[HSE06+D3(BJ)] trigonal MoW₂S₅Te [P3m1]: computed minimum vertical band gap = 1.159 eV, hole effective mass (harmonic mean over directions) = 0.917 m_0
[PET-OMat-S+D3(BJ) (machine-learned potential)] tetragonal CdCsP [P4/nmm]: G_Hill = 16.30 GPa, E_VRH = 40.09 GPa, c11 = 57.67 GPa, c12 = 13.26 GPa, c13 = 15.10 GPa, c33 = 29.79 GPa
[HSE] monoclinic In₂Ga₃N₄Sb [Cm]: atomic volume = 15 Å³/atom
[HSE] tetragonal Mg₂GeSiAs₄ [I4̄], on the lattice of Mg2SnSiAs4: lowest optical phonon frequency at Γ (imaginary shown as negative) = 86.43 cm^-1
[r²SCAN] cubic AgCu₄Sr [F4̄3m], on the lattice of SrPd4Ag: density of states N(E) averaged over approximately E_F ± 0.2 eV = 0.487 states/eV per atom, intraband plasma frequency ω_p (isotropic average) = 4.736 eV, orientationally averaged ρλ figure of merit = 14.44 10⁻¹⁶ Ω m²
[HSE] orthorhombic AlIn₂BN₄ [Amm2]: atomic volume = 11 Å³/atom
[r²SCAN+rVV10] orthorhombic SnInCu [Ima2]: atomic volume = 20 Å³/atom
[HSE] trigonal Pd₂LaBaP₂ [P3̄m1], at 6 GPa (remark: without LO-TO splitting): ω_max(Γ) = 298 cm^-1
[r²SCAN] orthorhombic AlAu₂MgCa [F222]: atomic volume = 21 Å³/atom
[GAM] hexagonal Co₃ScB₂ [P6/mmm]: density of states N(E) averaged over approximately E_F ± 0.4 eV = 0.640 states/eV per atom, largest normal-mode wavenumber at the simulation cell's Brillouin-zone center = 770.1 cm^-1
[LDA] tetragonal rubidium aluminate [I4̄2d]: atomic volume = 15 Å³/atom [experiment: RbAlO2 (Fd-3m): volume 15.47 Å³/atom (diffraction)]
[HSE] tetragonal Zn₄O₃S [I4̄2m], at 4 GPa: computed band-gap energy = 2.4 eV